According to optB88-vdW//rev-vdW-DF2, a (010)-oriented surface of IrSi (iridium monosilicide) (space group Pnma) (axes: 5.6 × 3.3 × 6.3 Å) (remark: not checked against measurements) has a WF of 5.11 eV. As measured, IrSi (Pnma) has a work function of 5.08 eV (photoemission in UHV).
At the RPBE//rev-vdW-DF2 level, the (011) surface of HfSi (space group Pnma) (outer planes as cut: Si2/Hf2/Hf2/Si2 at depths of 0.0/0.8/1.6/2.4 Å, axes: 6.9 × 3.8 × 5.2 Å) (remark: not checked against measurements) shows a WF of 4.24 eV.